First-principles data

O4 P1 V1 (Pnma) by r²SCAN+U -> largest on-site spin moment (sphere-integrated) 1.51 Bohr magnetons, mean spin splitting ⟨ΔEs⟩ of the filled bands (topmost 1 eV) 0.004 eV, mean spin-splitting energy over the first 1 eV of the unoccupied bands 0.005 eV, altermagnetic stabilisation energy, min E_other − min EAM -0.8 meV per magnetic atom [measured: O4 P1 V1 (Cmcm): ordered moment 0.8 μB (for V, 2 K, neutron powder diffraction)]
calcium gadolinium copper sulfide (CaGdCuS₃) (Cmcm) by r2SCAN -> largest on-site spin moment (sphere-integrated) 6.96 Bohr magnetons, mean spin splitting ⟨ΔEs⟩ of the filled bands (topmost 1 eV) 0.009 eV, mean spin-splitting energy over the first 1 eV of the unoccupied bands 0.004 eV, altermagnetic stabilisation energy, min E_other − min EAM 0.0 meV per magnetic atom
ScMn2B2 (I4/mmm) by r2SCAN -> largest on-site spin moment (sphere-integrated) 2.44 Bohr magnetons
rubidium scandium plutonium telluride (Rb₂ScPuTe₄) (P2/m) by r²SCAN+rVV10 -> largest on-site spin moment (sphere-integrated) 4.96 Bohr magnetons
cesium gadolinium telluride (CsGdTe₄) (P4/nbm) by r²SCAN+rVV10 -> largest on-site spin moment (sphere-integrated) 7.07 Bohr magnetons
cobalt tantalum selenide (Co₂Ta₉Se₆) (P6̄2m) by r2SCAN -> largest on-site spin moment (sphere-integrated) 0.87 Bohr magnetons
cesium neptunium oxide (Cs₄NpO₅) (I4) by r²SCAN+U -> largest on-site spin moment (sphere-integrated) 1.01 Bohr magnetons
Eu-Hg compound EuHg₃ (P6₃/mmc) by r2SCAN -> largest on-site spin moment (sphere-integrated) 6.89 Bohr magnetons